Simulation summary

BiSbSTe2 (space group Cm, No. 8) / GAM (remark: doubtful: it includes the strain energy of another functional's geometry) / formation energy per atom -0.07 eV/atom
CaHfSb2 (space group Cm) / r²SCAN / DOS near E_F (about ±0.4 eV) 0.243 states/eV per atom / ω_max(Γ) of the simulation cell 190.5 cm^-1
AlSiS3 (space group P-31m, No. 162) / HISS / V/N 19.0 Å3/atom
ordered Cd0.5Hg0.5S (space group Cm, No. 8) / HSE / average Cd-site bond length (4 nearest neighbors) 2.549 Å
Y-Ru-Ag compound Y4RuAg3 (space group P4/mmm, No. 123) / LDA / formation energy per atom -0.38 eV/atom
Pb2CdSn2S5 (space group R-3m) / GGA-PBEsol / lowest Γ-point phonon frequency excluding acoustic modes (imaginary reported as negative) 38.52 cm^-1
Hg-Al compound Hg4Al (space group Immm, No. 71) / GGA-PBEsol / lowest Γ-point phonon frequency excluding acoustic modes (imaginary reported as negative) 12.70 cm^-1
Co-Al compound CoAl4 (space group R-3m, No. 166) / HSE / DOS near E_F (about ±0.2 eV) 0.236 states/eV per atom / degree of spin polarisation around E_F -1.83 % / maximum atom-resolved spin moment 1.666 Bohr magnetons
AsSI (space group C2/m, No. 12), on the lattice of SbSI / r²SCAN+D3(BJ) / lowest Γ-point phonon frequency excluding acoustic modes (imaginary reported as negative) -105.3 cm^-1
γ'-MoC (space group P63/mmc), at 8 GPa / HISS / V/N 9.9 Å3/atom
CaIrO3-type MgGeO3 / GGA-PBEsol / static dielectric constant κ 20.7; vs expt.: MgGeO3 (Pbca): static permittivity = 6.8 (polycrystal, microwave dielectric measurement)
Li-Sc-Au-Ga compound LiScAuGa (space group F-43m, No. 216) / GGA-PBEsol / lowest Γ-point phonon frequency excluding acoustic modes (imaginary reported as negative) 144.2 cm^-1 / average high-frequency dielectric constant 20.32 / average κ_L at 300 K 6.476 W/mK / direction-averaged lattice contribution to the thermal conductivity at 300 K with every element isotopically pure 6.530 W/mK / direction-averaged n(0) 4.508 / birefringence Δn (n_e − n_o) 0.000